Within r2SCAN+SOC, C6Nb3Ti2W (space group P-3m1, No. 164) is found to have a near-Fermi-level density of states (DOS, window half-width ≈ 0.4 eV) of 0.342 states/eV per atom.
Within DFT (PBEsol), Al6Cu3PtRu2 (space group P4/mmm, No. 123) is found to have a ΔH_f of -0.54 eV atom⁻¹.
Pb2Cd2SeTe3 (space group I4/mmm) (on the lattice of Sn2Cd2SeTe3) was studied in DFT (PBEsol), where its near-Fermi-level density of states (DOS, window half-width ≈ 0.2 eV) equals 0.257 states/eV per atom.
Within DFT (PBEsol), GaInO3 (space group P61, No. 169) (-1% axial strain in the [0001] direction) (remark: doubtful) is found to have a harmonic mean of the directional hole effective masses of 7.368 m0.
wolframite-type MgWO4 (space group P2/c) (-0.75% uniaxial strain along [100]) was studied in DFT (PBEsol), where its unit cell dimension a equals 4.654 Å, its b lattice parameter equals 5.698 Å, its lattice parameter c equals 4.941 Å, its ρ equals 6.898 g/cm³, its average nearest-neighbor distance equals 1.881 Å and its shortest bond length from W to its first coordination sphere equals 1.804 Å. As measured, MgWO4 (P2/c) has a = 4.686, b = 5.674, c = 4.927 Å (powder XRD, on the paper's own axes). As measured, unstrained MgWO4 (monoclinic, P2/c) has a density of 6.8 g/cm³.
Cd3Hg5O8 (space group P1, No. 1) (at 6 GPa) was studied in rev-vdW-DF2, where its average volume per atom equals 14.0 Å3/atom.
AsBePRb4 (space group R3m, No. 160) was studied in r2SCANh, where its theoretical band-gap energy equals 1.62 eV.
C38H22 (space group P21/c, No. 14) (at 2 GPa) was studied in r2SCAN+D3(BJ) (remark: doubtful: the cell isn't fully relaxed), where its electron effective mass equals 2.65 m0.